Computed values

AlScLa$_{2}$O$_{6}$ [P-6m2] / MACE-MPA-0 (machine-learned potential) / cell volume per atom 14.5 Å3/atom
calcium titanate (CaTiO$_{3}$) [P4mm] / DFT-PBE (remark: doubtful: it relaxed to a cell whose proportions differ from the given one's by over 8%) / cell volume per atom 12.6 Å3/atom; vs expt.: CaTiO3 (Pnma): volume 11.18 Å³/atom (diffraction)
CoTh$_{2}$N$_{3}$ [Immm] / MACE-MPA-0 (machine-learned potential) / cell volume per atom 14.2 Å3/atom
iron selenide (FeSe) [F-43m] / DFT (LDA) (remark: not the ground state) / cell volume per atom 17.2 Å3/atom; vs expt.: FeSe (P4/nmm): volume 19.66 Å³/atom (295 K, diffraction)
Ga$_{2}$In$_{4}$NSb$_{5}$ [P3m1] / PET-OMAD-S (machine-learned potential) / cell volume per atom 29.1 Å3/atom
TiSnSr$_{2}$O$_{6}$ [Pmm2] / DFT-r2SCAN / cell volume per atom 12.8 Å3/atom
Al$_{2}$LuLaO$_{6}$ [P4/mmm], pressurized to 4 GPa / DFT-PBE / cell volume per atom 10.3 Å3/atom
ordered Zr$_{0.5}$Ti$_{0.5}$Si$_{2}$ [P2/c] / DFT-PBEsol / cell volume per atom 15.1 Å3/atom
CoZnOTe [R3m] / DFT-PBE / cell volume per atom 16.9 Å3/atom
Nb$_{3}$NaK$_{2}$S$_{9}$ [P3m1] / MACE-MPA-0+D3(BJ) (machine-learned potential) / cell volume per atom 23.0 Å3/atom
RuCoTiSi6 [I4mm] / PET-OMat-S (machine-learned potential) / cell volume per atom 14.8 Å3/atom
PdFe$_{2}$Ru [P4/mmm], -0.75% (100) biaxial strain / MACE-MPA-0 (machine-learned potential) (remark: not the ground state) / cell volume per atom 13.7 Å3/atom
Nb2Se3 [P21/m] / DFT-r2SCAN / cell volume per atom 20.6 Å3/atom; vs expt.: volume 20.02 Å³/atom (diffraction)
γ-silicon nitride [Fd-3m], pressurized to 1.5 GPa / PET-OMAD-S (machine-learned potential) / cell volume per atom 8.3 Å3/atom; vs expt.: Si3N4 (P63/m) at ambient pressure: volume 10.39 Å³/atom (200 K, diffraction)
barium disilicide (BaSi$_{2}$) [P6/mmm] / MACE-MPA-0 (machine-learned potential) / cell volume per atom 25.7 Å3/atom; vs expt.: volume 26.87 Å³/atom (diffraction)
PbSnCs$_{2}$Cl$_{6}$ [P4/mmm] / DFT-PBEsol / cell volume per atom 34.5 Å3/atom
ZrTi4N5 [R-3m], -1% uniaxial strain along [0001] / PET-OMat-S (machine-learned potential) / cell volume per atom 10.1 Å3/atom
BiInCs$_{2}$BrCl$_{5}$ [I4mm] / DFT-PBE / cell volume per atom 39.1 Å3/atom
RuPbO$_{3}$ [Pm-3m] / DFT-PBEsol / cell volume per atom 12.1 Å3/atom
ordered In$_{0.25}$Al$_{0.75}$N [P3m1] / PET-MAD-S 1.6 (machine-learned potential) / cell volume per atom 11.6 Å3/atom
AlScGaInO$_{6}$ [Cm] / SevenNet-0 (machine-learned potential) / cell volume per atom 12.1 Å3/atom
SbGaAs$_{2}$ [R3m] / SevenNet-0+D3(BJ) (machine-learned potential) / cell volume per atom 27.4 Å3/atom
antiperovskite Ca$_{3}$NBi / PBE+D3 / cell volume per atom 22.9 Å3/atom; vs expt.: volume 23.36 Å³/atom (diffraction)
Fe$_{2}$OSe [Cmmm] / DFT-PBEsol / cell volume per atom 13.2 Å3/atom
Ga$_{2}$InSb$_{3}$ [P3m1] / PET-OMAD-S (machine-learned potential) / cell volume per atom 30.5 Å3/atom
Ti2HgN2 [P4mm] / DFT-PBE / cell volume per atom 17.2 Å3/atom
LuLiCs$_{2}$Cl$_{6}$ [R-3m] / MACE-MPA-0 (machine-learned potential) / cell volume per atom 30.3 Å3/atom
B$_{2}$NSb [P-6m2] / rev-vdW-DF2 / cell volume per atom 15.7 Å3/atom
cubic perovskite lead metastannate [Pm-3m], pressurized to 5 GPa / revTPSS / cell volume per atom 13.2 Å3/atom; vs expt.: PbSnO3 (Fd-3m) at ambient pressure: volume 15.39 Å³/atom (diffraction)
ordered InSe$_{0.5}$S$_{0.5}$ [Pnma] / rev-vdW-DF2 / cell volume per atom 28.5 Å3/atom
ordered Al$_{0.5}$Ga$_{0.5}$Sb$_{0.5}$As$_{0.5}$ [Cm] / DFT-PBEsol / cell volume per atom 25.9 Å3/atom
ordered In$_{0.5}$Ga$_{0.5}$P [P3m1], under uniaxial strain of -1% in the [0001] direction / DFT-r2SCAN / cell volume per atom 22.8 Å3/atom